Calculations on Zn3Te2I2 (space group P-4m2) with r²SCAN+rVV10 yield a D_calc of 5.28 g/cc, an E_hull (compound itself excluded from the hull) of 5 meV/atom and a cohesive energy of 2.44 eV atom⁻¹. With r²SCAN, we obtain for TlSbSe2 (space group Fd-3m) a ΔEf of -0.37 eV atom⁻¹. Calculations on celestine (SrSO4) (space group Pnma) with r²SCAN (remark: without LO-TO splitting) yield a highest optical phonon frequency at Γ of 1244 cm⁻¹. When it is measured, the highest zone-centre phonon is 1190 cm⁻¹ (295 K, Raman spectroscopy). With r²SCAN+D4, averaged at 300 K, we obtain for defect chalcopyrite CdGa2Se4 a ⟨mh*⟩ of 1.00 m_e. With r²SCAN+rVV10, we obtain for NaHgSb (space group P6_3mc) a computed band gap of 0.00 eV. With r²SCAN, we obtain for Sc2NH2 (space group P-3m1) a D_calc of 3.58 g/cc, a cohesive energy of 4.82 eV atom⁻¹ and a total density of states (TDOS) at EF of 0.30 per eV per atom. Calculations on K2NiSe2 (space group Immm) with r²SCAN+rVV10 yield an E_hull (compound itself excluded from the hull) of -10 meV/atom. With HSE06, we obtain for LiBa2AgH6 (space group P4/mmm) a ΔEf of -0.44 eV atom⁻¹.